At the vdW-DF2 level, a (001)-oriented surface of Ni-Fe compound NiFe (Pmma) (17.2-Å-thick slab) shows an electronic density of states near the Fermi level (within about 0.2 eV) of 0.846 states/eV per atom, a spin polarization P close to the Fermi level of -64.81 % and a largest atomic spin magnetic moment of 2.870 μB.
According to PBEsol, a (0001)-oriented surface of Re-Fe compound ReFe3 (P6_3/mmc) (6.0-Å-thick slab) (remark: doubtful) has an electronic density of states near the Fermi level (within about 0.2 eV) of 1.350 states/eV per atom.
At the LDA level, a (110)-oriented surface of Co-Ag-Al compound CoAgAl2 (P4/mmm) (4.0-Å-thick slab) shows an electronic density of states near the Fermi level (within about 0.2 eV) of 0.725 states/eV per atom and a largest atomic spin magnetic moment of 0.133 μB.
According to PBEsol, a (010)-oriented surface of hafnium tungsten oxide (HfWO4) (Cmmm) (6.9-Å-thick slab) has an electronic density of states near the Fermi level (within about 0.2 eV) of 0.715 states/eV per atom.
At the WC level, Si3C (R3m) shows an electronic density of states near the Fermi level (within about 0.2 eV) of 0.217 states/eV per atom and a mean carrier speed at the Fermi energy of 7.786 10⁵ m/s.
In the lab, FeI2 (P-3m1) shows an ordered moment of 3.7 μB (for Fe). According to rev-vdW-DF2, FeI2 (P-3m1) has an electronic density of states near the Fermi level (within about 0.2 eV) of 1.105 states/eV per atom, a mean carrier speed at the Fermi energy of 1.001 10⁵ m/s, a spin polarization P close to the Fermi level of -96.82 % and a largest atomic spin magnetic moment of 3.360 μB.
According to PBE+D3(BJ), an atomically thin sheet of 1T-Se2Ti (P-3m1) (1L) has an electronic density of states near the Fermi level (within about 0.2 eV) of 0.306 states/eV per atom.
At the PBEsol level, the (100) surface of Ta2AsP (Imm2) (5.0 Å film) shows an electronic density of states near the Fermi level (within about 0.2 eV) of 0.693 states/eV per atom.